Computed values

Calculations on ReSSe in R3m, no. 160 with PBE+D3(BJ) (remark: without LO-TO splitting) yield a maximum zone-center phonon frequency (no LO-TO splitting) of 360 cm-1. Calculations on TaTi$_{3}$Si$_{4}$ in Pmmm, no. 47 with MACE-MPA-0 (machine-learned potential) (remark: without LO-TO splitting) yield a maximum zone-center phonon frequency (no LO-TO splitting) of 378 cm-1. Calculations on a 2D sheet of GaTe (both in-plane lattice constants changed by +3%) with PBEsol (remark: without LO-TO splitting) yield a maximum zone-center phonon frequency (no LO-TO splitting) of 279 cm-1. Calculations on Ge-I with CHGNet 0.3.0 (machine-learned potential) (remark: without LO-TO splitting) yield a maximum zone-center phonon frequency (no LO-TO splitting) of 157 cm-1. In experiments on Ge (Fd-3m), the highest zone-centre phonon is 301 cm⁻¹ (Raman spectroscopy). With PBE, we obtain for Al$_{7}$ScN$_{8}$ in Pm, no. 6 (remark: without LO-TO splitting) a maximum zone-center phonon frequency (no LO-TO splitting) of 792 cm-1. Calculations on C in R-3 with r2SCAN (remark: without LO-TO splitting) yield a maximum zone-center phonon frequency (no LO-TO splitting) of 1284 cm-1. In the lab, C (diamond, Fd-3m) shows a highest zone-centre phonon of 1332 cm⁻¹ (single crystal, T2g, Raman). With PBE, we obtain for cubic perovskite TiPbO$_{3}$ (at a pressure of 3 GPa) (remark: without LO-TO splitting) a maximum zone-center phonon frequency (no LO-TO splitting) of 478 cm-1. When TiPbO3 (tetragonal, P4mm) at ambient pressure is measured, the highest zone-centre phonon is 794 cm⁻¹ (single crystal, A1(LO3) mode, Raman). Calculations on MoZrN$_{2}$ in P-6m2, no. 187 with PET-OMAD-S (machine-learned potential) (remark: without LO-TO splitting) yield a maximum zone-center phonon frequency (no LO-TO splitting) of 619 cm-1.